| Formula | Space group | Case | Method | Remark | Calculated electronic band gap [eV] | observed |
|---|---|---|---|---|---|---|
| AgAu4Ni | P4/mmm, no. 123 | +1.5% shear strain between [100] and [001] | HSE06 | - | 0.0 | - |
| V4C3 | R-3m, no. 166 | - | HSE12s | - | 0.0 | - |
| VTaGe2Si2 | Amm2, no. 38 | - | LDA | - | 0.0 | - |
| PtLi2K2O4 | C2/m, no. 12 | - | LDA | - | 1.2 | - |
| NaScCu2Cl6 | R-3 | - | HSEsol+SOC | - | 3.6 | - |
| strontium zirconate (SrZrO3) | R-3c, no. 167 | - | HSE06 | doubtful | 5.3 | - |
| ScBaLiAs2 | I-4m2, no. 119 | - | TASK | - | 1.5 | - |
| Ta2O5 | Pmmn | - | PBEsol | - | 2.3 | Ta2O5 (Amm2): band gap = 4.0 eV (powder, diffuse reflectance) |